Computed values

compound & space group & case & functional & result & measured \\
\hline
CuPd₂La & Pnma & - & r2SCAN & mass density 9.22 g/cm3; decomposition energy ΔEd (compound minus competing phases) 23 meV per atom; cohesive energy Ec 4.65 eV/atom; DOS at EF 0.30 per eV per atom & - \\
hexagonal close-packed Y & - & NSP calculation & r2SCAN+rVV10 & ΔEf 0.04 eV/atom & - \\
Al₁₀Pd₂La & Fmmm & - & MS2 & magnetic moment per atom 0.00 μB per atom & - \\
Ga₄K₂O₇ & P3̄1m & - & an optimally tuned hybrid (PBE-based) & tuned SR EXX fraction 29.9 %; ⟨r²⟩ − ⟨r⟩² of the Wannier function used for tuning 1.08 Å² & - \\
ordered AgIn₀.₅Ga₀.₅Te₂ & I4̄ & - & HSE06+D3 & calculated band gap Eg 1.27 eV & AgIn0.5Ga0.5Te2 (alloy, I-42d): band gap = 1.14 eV (film, optical absorption) \\
(111̄) MoZrO₄ surface & P2/c & - & r2SCAN+rVV10 & vacuum work function 4.19 eV & - \\
Co₄Mn & I4/m & - & r2SCAN & ΔEf 0.02 eV/atom & - \\
SrTa₂O₁₁P₂ & R3̄m & - & r2SCAN & magnetic moment per atom 0.00 μB per atom & - \\
(310) Zn₂MgTe₃ surface & Imm2 & - & r2SCAN+rVV10 & surface energy per unit area 0.55 J/m2 & - \\
ThMn2Ge2 & I4/mmm & - & r2SCAN & largest site-resolved magnetic moment 3.60 Bohr magnetons; saturation magnetic polarisation Js 0.00 T; absolute spin polarisation at the Fermi level 0.00 %; FM stabilisation energy against the most favourable competing order -135 meV per magnetic atom & ThMn2Ge2 (phase not stated): ordered moment = 1.8 μB (for Mn, 80 K, approximate, common to the compound series, neutron diffraction) \\
Ca2ZnGa3 & Cm & interstitial N & r2SCAN & N–host binding energy for a single guest atom 0.26 eV; lattice volume expansion due to a single nitrogen interstitial 10.2 Å^3; ΔM_tot of the cell on adding one N atom 0.00 Bohr magnetons & - \\
PbSnTe2 & P4/mmm & - & r2SCAN & magnetic moment per atom 0.00 μB per atom & - \\
Bi₃SbSe₆ & R3m & - & HSE06+D3 & magnetic moment per atom 0.00 μB per atom & - \\
Sc3Ni6Ge2 & Im-3m & - & r2SCAN & G-modulus 75 GPa; Young's modulus 191 GPa & - \\
FeOCl-type TiNBr & - & - & r2SCAN+rVV10 & mass density 4.30 g/cm3; decomposition energy ΔEd (compound minus competing phases) -47 meV per atom; cohesive energy Ec 5.37 eV/atom & - \\
VZn₂BiO₆ & P1̄ & - & G₀W₀@r2SCAN (with r2SCAN's spin-orbit coupling added) & calculated ΔEg (direct minus fundamental, SOC-corrected G0W0) 0.03 eV & - \\